First-principles data

formula  symmetry  case  measured  theory  result
rutile tin dioxide  P42/mnm  -  volume = 11.92 Å³/atom (diffraction)  r²SCANh  volume per atom 11.9 A^3/atom
NaTlW2O8  I-4  -  -  r²SCAN  magnetic moment 0.00 μ_B/atom
ZrCoNi4  F-43m  double counting: fixed, kelvin: 600  -  PBEsol+DMFT at 600 K with a fixed double counting, paramagnetic  E_g (DMFT, paramagnetic) 0.0 eV; largest long-lived local moment along one axis in paramagnetic DMFT 1.6 Bohr magnetons; max. local √⟨m_z²⟩ (DMFT) 1.84 Bohr magnetons
CsLiPbO3  P21/m  -  -  r²SCAN+rVV10  shear modulus G 28 GPa; elastic modulus 73 GPa
Cs2Sr9Te9  I4/mmm  -  -  r²SCAN+rVV10  mass density 4.24 g cm⁻³; decomposition energy (negative if stable) 34 meV per atom; cohesive energy per atom 3.88 eV atom⁻¹; electronic DOS g(E_F) 0.24 per eV per atom
CrPt6Ga  Fm-3m  -  -  GGA-PBE  magnetic moment 0.32 μ_B/atom
MoSi2P4  P63/mmc  gap: G0W0, wavelength: 808, thickness: 500  -  r²SCAN with independent particles and G0W0's gap  polarization-dependent absorption edge shift 0.72 eV; abs. coeff. (808 nm) 8.39 per μm; theoretical maximum solar cell efficiency for a film 500 nm thick 32.6 %; ion-clamped dielectric constant within the independent-particle approximation (IPA) 12.26
CsAgF5  P4/nmm  -  -  r²SCAN  largest atom-resolved magnetic moment 0.14 Bohr magnetons; magnetisation μ_0M 0.00 T; FM stabilisation energy against the most favourable competing order -18 meV per magnetic atom